At the HSE level, Pb₃CdTe₄ [C2/m, No. 12] shows a computed smallest valence-to-conduction band gap at the same k-point of 1.462 eV.
At the mBJ level, GaAl₂As₂Sb [I-4m2, No. 119] (at 1.5 gigapascals) shows a computed smallest valence-to-conduction band gap at the same k-point of 1.813 eV.
According to HSE, NaLi2WO3F3 [R3] has a computed VBM–CBM gap of 6.32 eV.
According to GGA-PBEsol, BeCuAgGeS₄ [I-4, No. 82] has a computed VBM–CBM gap of 0.38 eV.
At the AK13 level, SrSn₃O₄ [P-62c, No. 190] shows an average ε∞ of 5.242 and a long-wavelength refractive index n∞ averaged over polarisation directions of 2.290.
At the r²SCAN level, Hf2Pt3 [I4/mmm] shows a lowest optical phonon frequency at Γ (imaginary shown as negative) of 72.97 1/cm.
At the r2SCAN+D3(BJ)-ATM level, stannite-type Cu₂CdSiTe₄ shows a computed VBM–CBM gap of 0.77 eV.
At the DFT-LDA level, InAl₄N₅ [R-3m, No. 166] shows a V/N of 8.9 Å³ per atom.
At the DFT-LDA level, anhydrite (calcium sulfate) (uniaxial strain ∥ [100]: +1.6%) shows a V/N of 12.3 Å³ per atom. In experiments on unstrained CaSO4 (Cmcm), the volume is 12.71 Å³/atom (diffraction).
At the GGA-PBEsol level, Ga₄NP₂Bi [Pmm2, No. 25] shows a lowest optical phonon frequency at Γ (imaginary shown as negative) of 38.20 1/cm.
According to SevenNet-l3i5 (machine-learned potential), Cu₂GeS₂Te [Imm2, No. 44] (uniaxial strain ∥ [010]: +2%) has a lowest optical phonon frequency at Γ (imaginary shown as negative) of 64.94 1/cm.
According to HSE, BaCuTe₂ [I-4m2, No. 119] has a DOS near EF (about ±0.2 eV) of 0.439 states/eV per atom and an average band velocity magnitude at EF of 4.659 10⁵ m/s.
At the GGA-PBEsol level, BaHgSe₂ [Amm2, No. 38] shows a lowest optical phonon frequency at Γ (imaginary shown as negative) of 25.46 1/cm.
According to HSE, ZnWO4 [P2/c] (+1% uniaxial strain along [010]) has a lowest optical phonon frequency at Γ (imaginary shown as negative) of 82.14 1/cm.
According to r²SCAN, NaCaLuH₆ [P-6, No. 174] has a lowest optical phonon frequency at Γ (imaginary shown as negative) of 44.44 1/cm, an average ε∞ of 4.197, a long-wavelength refractive index n∞ averaged over polarisation directions of 2.049 and a double refraction (ne − no) of 0.034.
At the GFN1-xTB (tight binding) level, Ge₅Si₃ [R3m, No. 160] (remark: without LO-TO splitting) shows a highest-frequency Γ mode without LO–TO splitting of 328 1/cm.
At the SevenNet-l3i5 (machine-learned potential) level, GaAlN₂ [R-3m, No. 166] (at 12 gigapascals) shows a V/N of 8.7 Å³ per atom.
According to MS1, Ag2SrCdCl6 [R3] has an E_f of -1.27 eV atom⁻¹.
According to GGA-PBEsol, CdPbBr₆ [R-3, No. 148] has an E_f of -0.68 eV atom⁻¹.
At the PET-OMat-S (machine-learned potential) level, GaAl₃P₂Sb₂ [P-4m2, No. 115] (remark: without LO-TO splitting) shows a highest-frequency Γ mode without LO–TO splitting of 391 1/cm.
At the r²SCAN level, Li₂Be₂PSb [P4mm, No. 99] (keeping the Li₂Be₂PAs lattice) shows an average distance from each atom to its closest neighbor of 2.359 Å and a ⟨d⟩ from the Sb site to its 4 NNs of 2.429 Å.
At the HSE level, rocksalt tungsten carbide (keeping the TiC lattice) (remark: without LO-TO splitting) shows a highest-frequency Γ mode without LO–TO splitting of 445 1/cm.
According to optB86b-vdW+SOC, Pt4Pd6LiNi [I4/mmm] has a net magnetic moment μ of 0.16 Bohr magnetons per atom.
According to GGA-PBEsol, antiperovskite Ca3SnO [Pm-3m] (-0.75% biaxial strain in the (111) plane) has a lowest optical phonon frequency at Γ (imaginary shown as negative) of 115.3 1/cm.